Simulation summary

formula, symmetry, case, method, bulk modulus B [GPa], measured
hexagonal Gd2O2S, -, -, DFT (PBE), 111, -
AgGaSe2, P-4m2, -, r²SCAN+rVV10, 61, "AgGaSe2 (chalcopyrite, I-42d): bulk modulus = 54.8 GPa"
In2SeTe2, #44, -, r²SCAN+rVV10, 25, -
AgAlHg2S4, #82, -, r²SCAN+rVV10, 67, -
MgCu2Be3, P6/mmm, -, r2SCAN meta-GGA, 113, -
GdLuPd2, #225, -, r2SCAN meta-GGA, 100, -
wolframite-type MgO4W, -, ISPIN = 1, r2SCAN meta-GGA, 150, "MgO4W (wolframite, P2/c): bulk modulus = 160 GPa (powder, high-pressure x-ray diffraction)"
Br5Ce2I2La, #139, -, r²SCAN+U, 35, -
LiYAu2As2, P-3m1, no spin, r2SCAN meta-GGA, 58, -
Al3GeNi2Sc3, #174, -, r2SCAN meta-GGA, 113, -
AsBaNi2P, #129, -, r2SCAN meta-GGA, 75, -
CsRbSe, #166, -, r²SCAN+rVV10, 15, -
Co2CuV, #225, -, r2SCAN meta-GGA, 193, -
B7CaKSi, #26, -, r2SCAN meta-GGA, 122, -
B3CSc, #65, -, r2SCAN meta-GGA, 168, -
La2GdN3, P-3m1, -, r2SCAN meta-GGA, 139, -
La2O5Pt2, #84, -, r2SCAN meta-GGA, 149, -
GdMoB3, P21/m, -, DFT (PBE), 191, -
InSr2Tl, #225, ISPIN = 1, r2SCAN meta-GGA, 30, -
Al2B2BaO7, #8, -, r2SCAN meta-GGA, 64, -
NiMnF6, R-3, -, r2SCAN meta-GGA, 40, -
BiCsInSb, #7, -, r²SCAN+rVV10, 20, -
CrF6In2Na, #225, -, DFT (PBE), 41, -
Ba2O6TiV, #107, -, r²SCAN+U, 130, -